Calculated properties

Q: What does DFT (r2SCAN) give for LaCoGe3 (I4mm)?
A: The density is 7.43 g/cm³, the energy above competing phases is -52 meV/atom, the cohesive energy is 4.63 eV/atom and the states at Fermi level is 0.35 per eV per atom.

Task: estimate the r2SCAN+rVV10 result for TlHgAuTe2 (Pnma).
Answer: shear modulus 12 GPa and Young's modulus 33 GPa

Task: estimate the r2SCAN+U result for Li11Co7Mn2O20 (P-1).
Answer: energy of formation -1.83 eV per atom

Task: estimate the DFT (r2SCAN) result for gadolinium(III) chloride (R-3c).
Answer: computed band gap 4.07 eV

Q: What does DFT (LDA) give for HgPd(CN)2 (I4/mmm)?
A: The energy of formation is 0.53 eV per atom.

Q: What does PBEsol+DMFT at 600 K with a fixed double counting, paramagnetic give for MnPdGa4 (P42/mmc) (double counting: fixed, kelvin: 600)?
A: The paramagnet's gap by DMFT is 0.0 eV, the mass enhancement by DMFT is 1.7, the electronic heat capacity coefficient γ by DMFT, per formula unit is 13.1 mJ/(mol K²), the paramagnet's largest lasting local moment along one axis by DMFT is 0.9 μB and the largest instantaneous local moment along one axis by DMFT is 2.16 μB.

Task: estimate the the RPA on formation and cohesion (on PBEsol's orbitals) result for Ni2Al (Cmmm).
Answer: formation energy by the RPA -0.45 eV per atom

Q: What does r2SCAN+rVV10 give for CsMgAlSb2 (P3m1) (no spin)?
A: The computed band gap is 0.46 eV.

Task: estimate the DFT-PBE result for Mg3Pd (Cmcm).
Answer: volume 20.2 Å³ per atom
As measured, Mg3Pd (P63cm) has a volume of 19.39 Å³/atom (293 K, diffraction).

Task: estimate the DFT (r2SCAN) result for CsLuMo2O8 (Pccm).
Answer: energy of formation -2.63 eV per atom

Q: What does a learned potential, which relaxed it where DFT didn't give for Fe12PtN4 (Im-3)?
A: The volume, as a learned potential alone relaxes it is 10.93 Å³ per atom, the formation energy, as a learned potential alone relaxes it is 0.029 eV per atom and the energy above rivals, as a learned potential alone relaxes it is 110 meV per atom.

Q: What does DFT (r2SCAN) give for LaTcRh2Ga2 (Cmmm)?
A: The largest atomic moment is 1.16 μB, the magnetisation is 0.15 T, the size of the spin polarisation at Fermi level is 12 % and the lead of parallel spins over the best other order is 9.7 meV per magnetic atom.

Task: estimate the DFT (r2SCAN) result for Li2CuAuO4 (P-1).
Answer: net moment 0.00 μB per atom

Q: What does DFT-PBE give for magnesium dichloride (R-3m) (no spin)?
A: The computed band gap is 5.66 eV.

Task: estimate the r2SCAN+rVV10 result for rock-salt YSb (Fm-3m).
Answer: lowest plasma frequency of any direction 2.24 eV, highest plasma frequency of any direction 2.24 eV, root-mean-square Fermi velocity 7.21 10⁵ m/s, resistivity times mean free path 71.7 10⁻¹⁶ Ω m², resistivity times mean free path, along the best axis 71.7 10⁻¹⁶ Ω m² and resistivity times mean free path, along the worst axis 71.7 10⁻¹⁶ Ω m²

Q: What does DFT (r2SCAN) give for Cs2SF6 (Pc)?
A: The volume is 21.4 Å³ per atom.

Task: estimate the r2SCAN+U result for sodium iron double tungstate (P2/c).
Answer: largest atomic moment 3.96 μB, magnetisation 0.00 T and lead of parallel spins over the best other order -1 meV per magnetic atom
Measurements on it find an ordered moment of 4.5 μB (single crystal, for Fe, 1.6 K, single-crystal neutron diffraction).

Task: estimate the DFT (r2SCAN) result for ScTiGe4 (Amm2).
Answer: energy of formation -0.49 eV per atom

Task: estimate the r2SCAN+U result for nickel metaborate (P6122).
Answer: volume 7.9 Å³ per atom

Task: estimate the DFT-PBE result for Sr2Mn2NiSb4 (P4mm).
Answer: density 6.15 g/cm³, energy above competing phases 40 meV/atom, cohesive energy 3.42 eV/atom and states at Fermi level 0.53 per eV per atom

Task: estimate the r2SCAN+U result for Mg2FeWO6 (P1).
Answer: computed least direct gap 1.32 eV

Task: estimate the DFT-PBE result for Fe2ScO6 (P-31m).
Answer: net moment 0.00 μB per atom

Task: estimate the r2SCAN+U result for Na2MnOF4 (Immm).
Answer: energy of formation -2.60 eV per atom

Q: What does PBE force theorem, Monte Carlo give for vanadium(II) bromide (Pnn2) (transition: Néel)?
A: The Néel temperature by the force theorem is 256 K.
In experiments on VBr2 (P-3m1), the Néel temperature is 30 K (120 degree spiral order).